CsRbAt2 (P4/mmm) / hybrid DFT (HSE06) / calculated E_g^dir 3.74 eV
manganese fluorosilicate (MnSiF6) (No. 148) / r2SCAN+rVV10 / calculated E_g^dir 4.65 eV
SnInRbCl6 (No. 33) / HSEsol / calculated E_g^dir 4.07 eV / bandgap calculated with spin–orbit coupling (SOC) 4.07 eV / D_calc 2.93 g/cm^3 / E_compound − E_competing phases 23 meV per atom
Ta2MnO5F2 (No. 15) / r2SCAN+U / calculated E_g^dir 2.75 eV
VRb2OF5 (No. 44) / hybrid DFT (HSE06) / calculated E_g^dir 4.99 eV
Si2B2O7 (No. 8) / DFT (r2SCAN) / calculated E_g^dir 6.85 eV
AuInSe2 (P-421m) / hybrid DFT (HSE06) / calculated E_g^dir 2.62 eV
CdKP (No. 194) / hybrid DFT (HSE06) / calculated E_g^dir 1.11 eV
Na2ZrSi2O7 (P-1) / hybrid DFT (HSE06) / calculated E_g^dir 6.60 eV / D_calc 3.32 g/cm^3 / E_compound − E_competing phases 19 meV per atom; vs experiment: Na2ZrSi2O7 (parakeldyshite, P-1): density 3.39 g/cm³ (measured specific gravity)
Se4IBr (No. 1) / hybrid DFT (HSE06) / calculated E_g^dir 1.52 eV
Al2Ca3P4 (No. 15) / r2SCAN+rVV10 / calculated E_g^dir 1.50 eV
beryllium phosphide (Be3P2) (No. 122) / hybrid DFT (HSE06) / calculated E_g^dir 1.40 eV
CsGeBrCl2 (No. 8) / hybrid DFT (HSE06) / calculated E_g^dir 1.74 eV
SnInKTe4 (No. 82) / DFT (r2SCAN) / calculated E_g^dir 1.64 eV
AlB2O4F (Cm) / hybrid DFT (HSE06) / calculated E_g^dir 7.37 eV
MoScCaO4 (No. 62) / r2SCAN+U / calculated E_g^dir 3.09 eV
CaFeO4B (No. 6) / DFT (r2SCAN) / calculated E_g^dir 1.60 eV
CdHgTe2 (No. 19) / hybrid DFT (HSE06) / calculated E_g^dir 1.26 eV
PdSi2S5 (Amm2) / hybrid DFT (HSE06) / calculated E_g^dir 3.01 eV
cesium tetrafluoroaurate (CsAuF4) (No. 140) / hybrid DFT (HSE06) / calculated E_g^dir 4.83 eV
TlIO3 (R3m) / hybrid DFT (HSE06) / calculated E_g^dir 3.67 eV
chromium(II,III) fluoride (Cr2F5) (No. 2) / r2SCAN+U / calculated E_g^dir 2.32 eV
Mg2SrN2 (No. 164) / HSEsol / calculated E_g^dir 3.03 eV / D_calc 3.91 g/cm^3 / E_compound − E_competing phases -34 meV per atom
ferruccite (sodium tetrafluoroborate) / r2SCAN0 / calculated E_g^dir 12.21 eV / D_calc 2.65 g/cm^3 / E_compound − E_competing phases -208 meV per atom; vs experiment: density 2.496 g/cm³ (ferruccite)
NaRhO2 (Fd-3m) / hybrid DFT (HSE06) / calculated E_g^dir 3.33 eV; vs experiment: NaRhO2 (R-3m): band gap 1.8 eV (298 K, UV-vis diffuse reflectance)
Cs2GeRnF6 (No. 139) / hybrid DFT (HSE06) / calculated E_g^dir 7.04 eV
Rb2KAlF6 (Fm-3m) / hybrid DFT (HSE06) / calculated E_g^dir 8.90 eV
barium thiosilicate (Ba2SiS4) (No. 62) / r2SCANh / calculated E_g^dir 3.81 eV / D_calc 3.20 g/cm^3 / E_compound − E_competing phases 90 meV per atom; vs experiment: Ba2SiS4 (orthorhombic, Pnma): density 3.93 g/cm³ (X-ray density)
MoLiF6 (No. 148) / DFT (r2SCAN) / calculated E_g^dir 0.54 eV
LaCa3SbTe3 (No. 132) / hybrid DFT (HSE06) / calculated E_g^dir 0.78 eV
BaAu2P4 (Fddd) / DFT (r2SCAN) / calculated E_g^dir 0.86 eV
AlTlS2 (No. 15) / DFT (PBE) / calculated E_g^dir 2.56 eV